- ZrS$_2$, atomically thin sheet, under an in-plane biaxial strain of -1.5%: r²SCAN E$_{vac}$ − E$_{VBM}$ 6.70 eV
- Zn$_4$S$_3$Se (P3m1), -2% equibiaxial strain in (0001): GGA-PBE calculated E$_g$ 1.40 eV
- Al2NP (P3m1), +1% biaxial strain in the (0001) plane: DFT-LDA volume per atom 14.9 Å^3/atom
- AgLaO2 (R-3m), on the lattice of KLaO2: PBE+D3 effective mass of electrons 0.35 m0
- TiGeSiO$_6$ (P2), uniaxial strain ∥ [001]: -3.6%: r²SCAN unit-cell edge length a 5.268 Å, unit-cell parameter b 6.037 Å, lattice constant c 5.227 Å, D$_{calc}$ 2.744 g/cm3, average nearest-neighbour interatomic distance 1.672 Å, d$_{min}$(O–first shell) 1.611 Å
- Sc$_2$InN$_3$ (C2/m): DFT-LDA harmonic average of the effective mass of holes over crystal directions 0.427 m0
- WTeCrMoO12 (P4): HSE (remark: doubtful: the step to a band edge, which was taken from another method's bands, may not hold here) calculated smallest direct gap 1.319 eV
- SrZrN$_2$ (R$\bar{3}$m): BLYP (remark: without LO-TO splitting) top zone-centre optical mode 568 1/cm
- ilmenite-type ZnSiO$_3$: rigid-ion Morse (force field) lowest zone-center optical phonon frequency (negative if imaginary) 153.5 1/cm
- In$_3$GaSe$_3$S (P3m1): PBE+D3(BJ) effective mass of electrons 0.09 m0
- WSiC2 (P3m1), P3m1 order with 12% unlike pairs: r²SCAN D$_{calc}$ 8.480 g/cm3, average nearest-neighbour interatomic distance 1.946 Å, unit-cell edge length a 3.110 Å, lattice constant c 22.06 Å
- CoNiGeSi (Pmc2$_1$): GGA-PBE unit-cell edge length a 3.272 Å, unit-cell parameter b 5.901 Å, lattice constant c 5.287 Å, D$_{calc}$ 7.104 g/cm3, average nearest-neighbour interatomic distance 2.309 Å, d$_{min}$(Ni–first shell) 2.293 Å
- rock-salt InN (Fm-3m): WC isotropic shear modulus μ (Hill approximation) 104.4 GPa, E$_{VRH}$ 259.9 GPa, C$_{11}$ 273.4 GPa, C$_{12}$ 117.8 GPa, C$_{44}$ 127.2 GPa
- BaMn$_2$As$_2$ (I4/mmm), spin-polarized, FM: GGA-PBE average DOS within approximately ±0.4 eV of the Fermi level 0.720 states/eV per atom, spin polarization near the Fermi level -19.66 %, largest single-site spin moment (m$_{max}$) 2.060 μB; vs lab value: BaMn2As2 (tetragonal ThCr2Si2-type, I4/mmm): ordered moment = 3.88 μB (for Mn, 10 K, neutron powder diffraction)
- CrZrCN (P4/mmm): PET-OMat-S (machine-learned potential) (remark: not the ground state) isotropic shear modulus μ (Hill approximation) 132.6 GPa, E$_{VRH}$ 329.1 GPa, C$_{11}$ 359.6 GPa, C$_{12}$ 145.1 GPa, C$_{13}$ 90.53 GPa, C$_{33}$ 548.1 GPa
- Cs$_3$RbPt$_2$Cl$_{12}$ (P$\bar{4}$m2), strained +2.25% in shear between [001] and [100]: GGA-PBE (remark: doubtful) harmonic average of the effective mass of holes over crystal directions 3.639 m0
- La$_2$ScInO$_6$ (Fm$\bar{3}$m): LAK effective mass of electrons 0.74 m0
- 211 MAX phase V$_2$AlC: PET-OMat-S (machine-learned potential) volume per atom 12.0 Å^3/atom
- PbZrSe2Te, sheet: r²SCAN (remark: doubtful: it includes the strain energy of another functional's geometry) formation energy -0.96 eV atom⁻¹
- PtGe$_2$ (Pnnm): GGA-PBEsol (remark: without LO-TO splitting) top zone-centre optical mode 249 1/cm
- Sr$_2$HfPbO$_6$ (Fm$\bar{3}$m): MACE-MPA-0 (machine-learned potential) isotropic shear modulus μ (Hill approximation) 74.55 GPa, E$_{VRH}$ 190.7 GPa, C$_{11}$ 271.4 GPa, C$_{12}$ 79.69 GPa, C$_{44}$ 62.98 GPa, isotropic Poisson ratio (VRH) 0.279
- hexagonal SbTaP2I2 (P-6m2): PBE+D3(BJ) volume per atom 26.5 Å^3/atom
- tetradymite-type Sb$_2$SeTe$_2$, +1% equibiaxial strain in (0001): r2SCAN+rVV10 elastic strain energy 1.535 meV/atom, half-trace of the in-plane stress tensor (compression negative) 0.811 GPa
- wurtzite CdSe (P6$_3$mc): PET-OMat-S (machine-learned potential) isotropic shear modulus μ (Hill approximation) 15.83 GPa, E$_{VRH}$ 42.53 GPa, C$_{11}$ 67.70 GPa, C$_{12}$ 37.60 GPa, C$_{13}$ 30.32 GPa, C$_{33}$ 74.54 GPa; vs lab value: shear modulus = 15.3 GPa, Young's modulus = 42 GPa, C11 = 74.1 GPa (hexagonal, single crystal, 298 K), C12 = 45.16 GPa (hexagonal, single crystal, 298 K), C13 = 39.26 GPa (single crystal, 298 K), C33 = 83.6 GPa (hexagonal)
- PbZnSiS$_4$ (R3m), at a pressure of 3 GPa: PBE+D3(BJ) volume strain ε$_V$ -7.727 %
- CoCuGe$_2$ (Pnnm): GGA-PBEsol D$_{calc}$ 7.930 g/cm3, average nearest-neighbour interatomic distance 2.405 Å, unit-cell edge length a 4.872 Å, unit-cell parameter b 6.480 Å, lattice constant c 3.551 Å, average of the 8 shortest interatomic distances from the Co site 2.427 Å
- Fe3PdN (Pm-3m): GGA-PBEsol unit-cell edge length a 3.799 Å, D$_{calc}$ 8.719 g/cm3, average nearest-neighbour interatomic distance 2.057 Å, d$_{min}$(Fe–first shell) 1.900 Å, d$_{max}$ from Fe to its first coordination shell 1.900 Å; vs lab value: a = 3.866 Å (perovskite-like, M on 1a corner site)
- PtNi$_5$ (P2/m), uniaxial strain ∥ [010]: +1.5%: optB88-vdW net magnetic moment μ 0.59 μB per atom
- CaLa$_2$Ti (P$\bar{3}$m1), lattice fixed to that of CaLa$_2$Zr: optB88-vdW calculated E$_g$ 0.00 eV
- SnSi$_4$C$_2$Ge$_3$ (Cm), -2% equibiaxial strain in (001): GGA-PBEsol average DOS within approximately ±0.2 eV of the Fermi level 0.089 states/eV per atom, elastic strain energy 9.079 meV/atom, half-trace of the in-plane stress tensor (compression negative) -4.163 GPa
- Ba3Ru2S7 (C2/m), at 1 GPa: r²SCAN volume per atom 22.8 Å^3/atom
- CrVS$_4$ (P$\bar{6}$m2), +0.75% equibiaxial strain in (0001): LDA (VWN) net magnetic moment μ 0.00 μB per atom